DFT results

crystal	symmetry	system	experimental value	method	volume per atom [A^3/atom]
ScGaO3	Pnma	-	-	PBEsol	10
Cu₃O₂Se	P-6m2, hexagonal	5 GPa	-	PBEsol	13
SnHfZn₂O₆	R3, rhombohedral	-	-	PBEsol	11
NaAu2	Fd-3m	-	volume 20.16 Å³/atom (diffraction)	PBEsol	20